Calculated properties

Calculations on Mg2Al (C2/c) with HSE06 hybrid DFT yield a volume of 20.3 Å³ per atom.
With PET-OMat-S (machine-learned potential), we obtain for BaCrV2O8 (P-3m1) a volume of 15.9 Å³ per atom.
Calculations on orthorhombic CaZrO3 (Pnma) (at 4 GPa) with GGA-PBEsol yield a volume of 12.4 Å³ per atom. When CaZrO3 (Pnma) at ambient pressure is measured, the volume is 12.87 Å³/atom (diffraction).
With SevenNet-0 (machine-learned potential), we obtain for FeCo2Ni5 (Cmmm) a volume of 10.9 Å³ per atom.